When cubic TiWCr₂ [Fm-3m, #225] is calculated with DFT (LDA), the density of states within about 0.2 eV of the Fermi level is 0.952 states/eV per atom, the mean Fermi velocity is 4.581 10⁵ m/s, the shear modulus (Hill average) is 77.84 GPa, the Young's modulus (Hill average) is 211.8 GPa, the elastic constant C11 is 421.8 GPa and the elastic constant C12 is 168.9 GPa.
When tetragonal Sc₂Te [I4/mmm, #139] is calculated with DFT-PBEsol, the bulk modulus is 78 GPa.
When hexagonal Ga₂AlN₃ [P6₃mc, #186] is calculated with DFT-r2SCAN, the lowest optical phonon at the zone centre (negative if imaginary) is 82.92 cm⁻¹, the mean lattice thermal conductivity at 300 K is 159.8 W/(m K), the lattice thermal conductivity across the c axis at 300 K is 186.6 W/(m K), the lattice thermal conductivity along the c axis at 300 K is 106.2 W/(m K) and the mean lattice thermal conductivity at 300 K with a single isotope of each element is 175.0 W/(m K).
We ran HSE12s on InAlMo2O8 [P-3m1] and found that its computed smallest direct gap is 4.091 eV.
When β-BaZrF₆ (+1.5% (001) biaxial strain) is calculated with TPSS, the computed smallest direct gap is 6.823 eV.
When tetragonal TaZr₄TiN₆ [P4mm, #99] is calculated with r2SCAN+D3(BJ)-ATM, the formation energy is -1.82 eV/atom.
When GaAlPSb [P2221] is calculated with DFT-PBEsol, the longitudinal speed of sound in a polycrystal is 5.204 km/s, the transverse speed of sound in a polycrystal is 2.951 km/s and the elastic Debye temperature is 337.2 K.
When cubic BaSc₂Mg [Fm-3m, #225] is calculated with DFT-PBEsol, the density of states within about 0.2 eV of the Fermi level is 2.153 states/eV per atom, the mean Fermi velocity is 1.578 10⁵ m/s, the shear modulus (Hill average) is 11.27 GPa, the Young's modulus (Hill average) is 30.16 GPa, the elastic constant C11 is 34.20 GPa and the elastic constant C12 is 29.47 GPa.
We ran DFT-HSE06 on tetragonal Au₂AlGaS₄ [I-4, #82] and found that its computed smallest direct gap is 1.504 eV and its hole mass (harmonic mean over directions) is 0.560 m_e.
We ran SCAN+rVV10 on TaZrWMo [P4mm] and found that its volume is 17.3 Å³/atom.
When trigonal Be₄CdZn₃S₈ [P3m1, #156] is calculated with DFT-PBEsol, the computed smallest direct gap is 2.189 eV.
We ran r2SCAN+rVV10 on trigonal InGe₂SbSe₅ [P3m1, #156] (remark: without LO-TO splitting) and found that its highest zone-center phonon is 233 cm-1.
We ran r2SCAN+SOC on tetragonal CaPdAl [P4/nmm, #129] and found that its formation energy is -0.73 eV/atom.
We ran DFT-HSE06 on hexagonal Nb₄SiGeC₂ [P-6m2, #187] (remark: doubtful: it includes the strain energy of another functional's geometry) and found that its formation energy is -0.68 eV/atom.
We ran DFT-r2SCAN on trigonal ZnWF₆ [P312, #149] and found that its volume is 12.4 Å³/atom.
When tetragonal ordered In₀.₅Al₀.₅N [I-42d, #122] (-1.5% [001] uniaxial strain) is calculated with vdW-DF-cx, the volume is 12.9 Å³/atom.
When Al5P2AsSb2 [I-4m2] is calculated with DFT (LDA), the formation energy is -0.38 eV/atom.
When rhombohedral Na₂SiSeO₆ [R3, #146] (+2.25% (11-20) biaxial strain) is calculated with r2SCAN0, the computed smallest direct gap is 6.508 eV, the energy relative to the unstrained cell is 7.429 meV/atom and the mean in-plane stress, positive in tension is 4.958 GPa.
When Cs3SO4F [P-43m] is calculated with HLE16 (remark: doubtful), the hole mass (harmonic mean over directions) is 5.559 m_e.
When orthorhombic V₂B₃ [Cmcm, #63] (-2% (001) biaxial strain) is calculated with MACE-MPA-0 (machine-learned potential), the volume is 8.1 Å³/atom. Experimentally, unstrained V2B3 (Cmcm) has a volume of 8.41 Å³/atom (diffraction).
When Tl2PbI4 [C2/m] is calculated with DFT-r2SCAN, the electron effective mass is 0.27 m_e.
When trigonal NaRuF₆ [P312, #149] is calculated with HLE17 (remark: doubtful), the hole mass (harmonic mean over directions) is 6.857 m_e.
When tetragonal ordered Mg₀.₅Zn₀.₅Te [I-42d, #122] is calculated with rev-vdW-DF2 (remark: doubtful: it includes the strain energy of another functional's geometry), the formation energy is -0.64 eV/atom.
We ran DFT-PBEsol on monoclinic Fr₂Na₃I₃Cl₂ [Cm, #8] and found that its highest zone-centre vibration of the computed cell is 192.0 cm⁻¹ and its energy of mixing from Fr2Na3I5 and Fr2Na3Cl5 in the C2/m structure is 15.46 meV/atom.